Measurements on Fe3Al (Fm-3m) find an ordered moment of 2.14 μB (D03, for Fe, the other Fe site, not Fe1). We ran DFT (PBEsol) on Fe3Al (Fm-3m) and found that its average DOS within approximately ±0.4 eV of the Fermi level is 0.975 states/eV per atom, its spin polarisation of the electronic states near the Fermi level is -24.59 % and its largest on-site spin moment is 2.300 μ_B.

When TaW₆ (Fmmm) is calculated with DFT (r2SCAN), the average DOS within approximately ±0.2 eV of the Fermi level is 0.361 states/eV per atom.

We ran DFT (r2SCAN) on Pd substituting for Ru in B2 ZrRu (Pm-3m) (1 in 16) and found that its average DOS within approximately ±0.4 eV of the Fermi level is 0.390 states/eV per atom.

We ran r2SCAN+rVV10 on neutral antisite Te on the Se sublattice (site 3 of 3) in WMoSe₃Te (P3m1) (relative to the pure elements, supercell of 24 atoms) (remark: doubtful: it includes the strain energy of another functional's geometry) and found that its E_f is 0.87 eV.

When the (10-10) surface of WMoC2 (P-3m1) (5.1 Å film) is calculated with DFT (PBEsol), the work function is 4.80 eV.

We ran DFT (r2SCAN) on Sn₃Si₃Ge₂ (Cm) and found that its formation energy is 0.19 eV atom⁻¹.

Experiment gives InP (P63mc) a band gap of 1.42 eV (nanostructure, 300 K, photoluminescence). When the (101̄0) facet of WZ InP (thickness t = 10.7 Å) is calculated with HSE06@PBE, the calculated electronic band gap is 1.81 eV.

When Mn₂FeCo₂Ni₇ (Pm) is calculated with MACE-MPA-0 (machine-learned potential), the K0 is 188 GPa.

When neutral antisite Zr on the Ti sublattice in ZrTiSe₃Te (Pm) (relative to the pure elements, supercell of 24 atoms) is calculated with SevenNet-0 (machine-learned potential) (remark: doubtful: it includes the strain energy of another functional's geometry), the E_f is -0.29 eV.

We ran DFT (PBE) on the (112̄0) facet of AuInSn (P3m1) (thickness t = 9.4 Å) and found that its mean nearest-neighbour distance is 2.813 Å, its z_max − z_min of the slab's atomic positions is 7.613 Å and its shortest interatomic distance is 2.793 Å.

When Pb₂HfTiO₆ (R3m) is calculated with MACE-MPA-0 (machine-learned potential), the elastic stiffness constant C11 is 151.5 GPa, the elastic stiffness constant C12 is 177.7 GPa, the elastic stiffness constant C13 is 64.28 GPa, the elastic stiffness constant C33 is 197.5 GPa and the elastic stiffness constant C44 is -190.5 GPa.

In the lab, AlN (P63mc) shows an ionisation energy of 9.5 eV (air-exposed epitaxial film, unchanged after sputter and anneal, synchrotron ARUPS). We ran vdW-DF-cx on the (10-10) surface of wurtzite AlN (P63mc) (13.5 Å film) and found that its valence band maximum below the vacuum level is 5.68 eV.

We ran DFT (PBE) on the (100) facet of Pt₂GeSi (Pmn2₁) (thickness t = 3.7 Å) and found that its mean nearest-neighbour distance is 2.463 Å, its z_max − z_min of the slab's atomic positions is 2.990 Å and its shortest interatomic distance is 2.424 Å.

When a Pb atom occupying an In lattice site (site 1 of 2) in CaIn₂Si₂ (P4mm) (with 25% lead) is calculated with rSCAN, the average DOS within approximately ±0.4 eV of the Fermi level is 0.174 states/eV per atom.

In the lab, GaTe0.5Se0.5 (alloy, monoclinic, C2/m) shows a band gap of 1.8 eV (nanostructure, photoluminescence). We ran r2SCAN+D3(BJ) on a freestanding sheet of Ga₂TeSe (P6₃mc) (3L) and found that its calculated electronic band gap is 0.91 eV.

When SnSi2CGe2 (P1) is calculated with DFT-LDA, the average DOS within approximately ±0.4 eV of the Fermi level is 0.150 states/eV per atom.

When a freestanding sheet of Sc₄Se₃Te₃ is calculated with DFT (PBE), the valence band maximum below the vacuum level is 5.51 eV.

When the (110) facet of Nb₂Cr₂CN (P4mm) (thickness t = 8.6 Å) is calculated with DFT (PBE) (remark: doubtful: it includes the strain energy of another functional's geometry), the surface energy γ is 1.95 J/m^2.

We ran MACE-MPA-0 (machine-learned potential) on CdHg₄ZnSe₆ (Cm) and found that its cell volume per atom is 29.5 Å^3/atom.

We ran PBE+D3(BJ) on Sb₂STe₂ (R3m) and found that its lowest zone-center optical phonon frequency (negative if imaginary) is 51.95 cm⁻¹.

We ran PW91 on the (010) facet of YZrPt₂ (Amm2) (thickness t = 3.5 Å) and found that its calculated electronic band gap is 0.00 eV.

When a freestanding sheet of Mg₂BrCl₃ is calculated with DFT (PBEsol), the average two-dimensional elastic modulus E2D is 31.09 N/m and the enthalpy of mixing from the two-dimensional end members MgCl₂ and MgBr₂ of the same structure type is 10.02 meV atom⁻¹.

When TaNbMoWAs8 (Cm) is calculated with SCAN (remark: doubtful: it includes the strain energy of another functional's geometry), the formation energy is -0.35 eV atom⁻¹.

We ran DFT (PBEsol) on Sc2AlInN4 (P2/m) and found that its cell volume per atom is 10.9 Å^3/atom.

When the (010) facet of Hg₃O₂Cl₂ (P2₁/c) (thickness t = 10.6 Å) is calculated with HSE06@PBE (remark: doubtful: the cells may differ in a second way, such as a distortion that only some of them made, so their differences needn't come from the stated change), the valence band maximum below the vacuum level is 8.12 eV.

We ran PET-OMat-S (machine-learned potential) on NiZnSn₂ (P3̄m1) and found that its cell volume per atom is 19.7 Å^3/atom.

We ran DFT-LDA on Ga₅P₄Sb (I4̄m2) (remark: doubtful: it includes the strain energy of another functional's geometry) and found that its formation energy is -0.30 eV atom⁻¹.

Experimentally, Te (hexagonal (trigonal symmetry), P3121) has a density of 6.24 g/cm³ (298 K). When Te (C2) is calculated with PBE+D3(BJ), the unit-cell edge length a is 7.469 Å, the length of lattice vector b is 4.318 Å, the lattice parameter c is 5.971 Å, the density is 6.602 g/cm^3, the mean nearest-neighbour distance is 2.913 Å and the avg. distance from Te to its 2 NNs is 2.914 Å.

When the (112̄0) facet of InBPAs (P3m1) (thickness t = 7.4 Å) is calculated with vdW-DF-C09, the valence band maximum below the vacuum level is 4.91 eV.

We ran DFT (PBE) on the (100) facet of FeCoN (Pmn2₁) (thickness t = 7.0 Å) and found that its net spin moment is 0.69 μB per atom.

Experimentally, CaBi2 (Cmcm) has a volume of 30.82 Å³/atom (diffraction). We ran DFT (PBEsol) on CaBi₂ (Cmcm) and found that its cell volume per atom is 29.9 Å^3/atom.

When a P atom occupying a Se lattice site (6-fold site) in a sheet of Bi₃Se₄ (1 out of 16) is calculated with DFT (PBE) (remark: doubtful), the work function is 4.60 eV.